First-principles data

BaCaPb (space group Pnma) | hybrid DFT (HSE06) | theoretical smallest direct band-gap energy Eg,dir 0.64 eV | theoretical band gap in the presence of spin-orbit coupling 0.36 eV
Mn₂Ru₃Ga₄(112̄0) surface (space group P3̄m1) | DFT (r2SCAN) | work function 4.7 eV
ZrTi₂(112̄2) surface (space group P6/mmm) | DFT (r2SCAN) | surface energy γ 1.9 J/m²
ordered ZnSe₀.₅S₀.₅ (space group I4̄2d) | DFT (r2SCAN) | ion-clamped dielectric constant (r²SCAN) 5.91
K₅CuSb₂ (space group R3̄m) | DFT (r2SCAN) | volume per atom 36 Å³ per atom
ordered Sc₂Sn₀.₂₅Si₁.₇₅O₇ (space group Cm) | r2SCAN0 | formation energy per atom -3.4 eV/atom
La₃AcO₄Cl₄ (space group Pmm2) | r2SCAN+rVV10 | total magnetic moment per atom 0.0 μB per atom
Ni2Se (space group Cmcm) | DFT (r2SCAN) | volume per atom 16 Å³ per atom
MnNiP₂ (space group Pmc2₁) | r2SCAN+rVV10 | equilibrium crystal shape (ECS) elongation 1.07 | degree of flatness of the equilibrium particle shape 1.034 | weighted surface energy γ̄ (Wulff shape) 1.39 J/m² | formation energy E_f of 5 nm NPs -0.382 eV/atom
K2SnSe2 (space group P21/c), Ag on Sn's site | the study of a defect (r2SCAN+rVV10, against HSE06's band edges, with one trapped carrier's self-interaction removed) | energy of formation of the defect with the Fermi energy at the gap centre, in the growth limit that favours it 1.06 eV | mid-gap defect formation energy minimised over sites and allowed chemical potentials 1.06 eV
ordered In₀.₅Ga₀.₅As₀.₅P₀.₅ (space group R3m) | r2SCAN+rVV10 | bulk elastic modulus 72 GPa
NiVO₄ (space group C2/c) | DFT (r2SCAN) | volume per atom 11 Å³ per atom
Mg24Zn4Ni3SnO32 (space group I4/mmm) | r2SCANh | volume per atom 10 Å³ per atom
Mn₆AlSi (space group P4/mmm) | DFT (r2SCAN) | equilibrium crystal shape (ECS) elongation 1.01 | degree of flatness of the equilibrium particle shape 1 | weighted surface energy γ̄ (Wulff shape) 1.841 J/m² | formation energy E_f of 5 nm NPs -0.045 eV/atom | Wulff shape sphericity Ψ 0.93
NbMo₂ (space group Fmmm) | DFT (r2SCAN) | bulk elastic modulus 238 GPa
In₄SbTe₃(101) surface (space group I4/mmm) | r2SCAN+rVV10 | surface energy γ 0.5 J/m²
β-HgS | DFT (r2SCAN) | volume per atom 26 Å³ per atom; vs experiment: volume 25.05 Å³/atom (diffraction)
Zr5Sb3S (space group P63/mcm), (11-22) surface | DFT (r2SCAN) | surface energy γ 1.0 J/m²
SrSc₂S₄ (space group Pnma) | hybrid DFT (HSE06) | theoretical smallest direct band-gap energy Eg,dir 2.33 eV | theoretical band gap in the presence of spin-orbit coupling 2.32 eV
Mn5Ge2Si (space group Cmcm) | DFT (r2SCAN) | density ρ 6.90 g/cc | energy above the convex hull of competing phases 4 meV atom⁻¹ | cohesive energy Ec 3.82 eV/atom | DOS at the Fermi level 0.38 per eV per atom
CePt3Al2 (space group P6/mmm) | DFT (r2SCAN) | volume per atom 18 Å³ per atom; vs experiment: volume 17.75 Å³/atom (diffraction)
ordered CdTe₀.₂Se₀.₈ (space group I4̄), neutral Cd vacancy, Cd-rich chemical potentials | r2SCAN+rVV10 | E_f 3.3 eV
chalcopyrite LiAlTe₂(102) surface | DFT (r2SCAN) | surface energy γ 0.4 J/m²
NaIn(SeO₄)₂ (space group C2/m) | r2SCAN+rVV10 | modulus of rigidity 26 GPa | Young's modulus 65 GPa
Cu3Si (space group P63/mmc), (0001) surface | DFT (r2SCAN) | work function 4.9 eV
ordered In₀.₀₆₂₅Al₁.₉₃₇₅GeTe (space group P2) | HSEsol | formation energy per atom -0.3 eV/atom
Pd₅InP(112) surface (space group P4/mmm) | DFT (r2SCAN) | surface energy γ 1.4 J/m²
ordered CuIn₀.₅Al₀.₅S₂ (space group I4̄) | DFT (r2SCAN) | bulk elastic modulus 80 GPa
CrTi2O6 (space group P-1) | r2SCAN+U | bulk elastic modulus 168 GPa
LiNb₁₅N₁₆ (space group Fmm2) | DFT (r2SCAN) | modulus of rigidity 193 GPa | Young's modulus 481 GPa
CdGeSbAs (space group Cc) | r2SCAN+rVV10 | density ρ 5.69 g/cc | energy above the convex hull of competing phases 39 meV atom⁻¹ | cohesive energy Ec 2.86 eV/atom
Lu₃Fe₇Co₂(022̄1) surface (space group R3̄m) | DFT (r2SCAN) | surface energy γ 1.9 J/m²